DFT results

At the HSE06@PBE level, La substituting for Y in Y2O3 in R-3c (1 in 12) shows a calculated largest gap near EF of 5.938 eV and a calculated HOMO-LUMO energy gap ΔEHL of 5.938 eV. When undoped Y2O3 (Ia-3) is measured, the band gap is 5.6 eV (approximate value).
According to HSE06, a neutral Ga-on-In antisite defect (next to 1 Ga and 3 S) in In₂Ga₂SSe₃ in P3m1 (32-atom host supercell) has a calculated largest gap near EF of 1.444 eV and a calculated HOMO-LUMO energy gap ΔEHL of 1.444 eV.
At the r2SCAN level, a neutral vacancy on the N sublattice (site 4 of 4) in Ge₂SiN₄ in Cc (28-atom host supercell) shows a calculated largest gap near EF of 0.874 eV and a calculated HOMO-LUMO energy gap ΔEHL of 0.348 eV.
At the r2SCAN level, a substitutional Ga impurity at the Ge site (site 1 of 4) in Sn₃Ge₄SeTe₆ in Cm (1-in-12 replacement) shows a calculated largest gap near EF of 0.357 eV and a calculated HOMO-LUMO energy gap ΔEHL of 0.000 eV.
At the HSE06 level, SiGe in P1 shows a calculated largest gap near EF of 1.200 eV and a calculated HOMO-LUMO energy gap ΔEHL of 1.200 eV. When Si0.5Ge0.5 (alloy, amorphous) is measured, the optical gap is 1.43 eV (film, hydrogenated a-Si,Ge:H, about 50 at.% Ge, magnetron sputtered, Tauc plot).
At the HSE06@PBE level, a substitutional P impurity at the O site in cassiterite (SnO₂) (biaxial ε∥ = +2% on (001), doping level 1/16) shows a calculated largest gap near EF of 0.952 eV, a calculated HOMO-LUMO energy gap ΔEHL of 0.952 eV, a total spin moment ms of the cell of 0.995 μ_B and a largest atomic spin magnetic moment of 0.283 μ_B. Experimentally, undoped SnO2 (P42/mnm) has a band gap of 3.3 eV (powder, diffuse-reflectance absorption edge).
According to HSE06, an atomically thin sheet of CaMg₂I₆ has a calculated largest gap near EF of 4.765 eV and a calculated HOMO-LUMO energy gap ΔEHL of 4.765 eV.
At the HSE06@PBE level, a neutral As-on-Ga antisite (site 3 of 3) in GaAlAs2 in Cm (36-atom cell) shows a calculated largest gap near EF of 0.562 eV and a calculated HOMO-LUMO energy gap ΔEHL of 0.562 eV.
According to vdW-DF, Si substituting for Sb (site 2 of 5) in InAl4Sb5 in Cm (1 in 15) has a calculated largest gap near EF of 1.082 eV and a calculated HOMO-LUMO energy gap ΔEHL of 0.000 eV.
At the LAK level, tetragonal TlInSe₂ shows a calculated largest gap near EF of 1.205 eV and a calculated HOMO-LUMO energy gap ΔEHL of 1.205 eV. In the lab, it shows a band gap of 1.22 eV (single crystal, 300 K, indirect).
At the PBE+D3(BJ) level, greenockite (CdS) shows a calculated largest gap near EF of 1.240 eV and a calculated HOMO-LUMO energy gap ΔEHL of 1.240 eV. In the lab, CdS (P63mc) shows a band gap of 2.42 eV.
According to HSE06@PBE, a neutral vacancy on the H sublattice in Y₂H₆P₃F₃ in P321 (42-atom host supercell) has a calculated largest gap near EF of 1.845 eV, a calculated HOMO-LUMO energy gap ΔEHL of 1.839 eV, a total spin moment ms of the cell of 1 μ_B and a largest atomic spin magnetic moment of 0.278 μ_B.
At the HSEsol level, a neutral O vacancy (site 1 of 3) in PbSn3O8 in Cmmm (24-atom cell) shows a calculated largest gap near EF of 1.602 eV and a calculated HOMO-LUMO energy gap ΔEHL of 1.602 eV.
At the PBEsol level, Mg₂Zn₃S₄Se in R3m shows a calculated largest gap near EF of 1.725 eV and a calculated HOMO-LUMO energy gap ΔEHL of 1.725 eV.
According to HSE03, Al₄P₃As in R3m has a calculated largest gap near EF of 1.825 eV and a calculated HOMO-LUMO energy gap ΔEHL of 1.825 eV.
At the HSEsol level, InGaZnO4 in R3m shows a calculated largest gap near EF of 2.890 eV and a calculated HOMO-LUMO energy gap ΔEHL of 2.890 eV. Experimentally, InGaZnO4 (R-3m) has a band gap of 3.27 eV (powder, optical gap).
At the HSE06@PBE level, a neutral In-on-Ga antisite defect (site 7 of 7) in InGa₇N₈ in P3m1 (48-atom host supercell) shows a calculated largest gap near EF of 2.077 eV and a calculated HOMO-LUMO energy gap ΔEHL of 2.077 eV.
According to B3LYP, CsRbPdCl₆ in F4̄3m has a calculated largest gap near EF of 2.814 eV and a calculated HOMO-LUMO energy gap ΔEHL of 2.814 eV.
According to HSE06, a neutral C-on-Si antisite defect in SiC in I4̄m2 (biaxial ε∥ = +1% on (001), 32 atoms/cell) has a calculated largest gap near EF of 2.092 eV and a calculated HOMO-LUMO energy gap ΔEHL of 2.092 eV. Measurements on undoped SiC (4H, P63mc) find a band gap of 3.26 eV (below 5 K).
At the WC level, Cu₂InAlO₄ in Pnnm shows a calculated largest gap near EF of 0.943 eV and a calculated HOMO-LUMO energy gap ΔEHL of 0.943 eV.
At the PBE0 level, a neutral vacancy on the Ge sublattice in GeSi₂N₄ in Imma (28-atom host supercell) shows a calculated largest gap near EF of 0.443 eV, a calculated HOMO-LUMO energy gap ΔEHL of 0.000 eV, a total spin moment ms of the cell of 3.999 μ_B and a largest atomic spin magnetic moment of 0.485 μ_B.
According to PBE0, Pb₂ScTaO₆ in Amm2 has a calculated largest gap near EF of 4.612 eV and a calculated HOMO-LUMO energy gap ΔEHL of 4.612 eV.
At the HSE06 level, a neutral vacancy on the Li sublattice in Li₄PH in C2/c (24-atom host supercell) shows a calculated largest gap near EF of 0.705 eV and a calculated HOMO-LUMO energy gap ΔEHL of 0.000 eV.
According to HSE06@PBE, Pb₆Zn₂S₃Se₅ in Pm has a calculated largest gap near EF of 1.080 eV and a calculated HOMO-LUMO energy gap ΔEHL of 1.080 eV.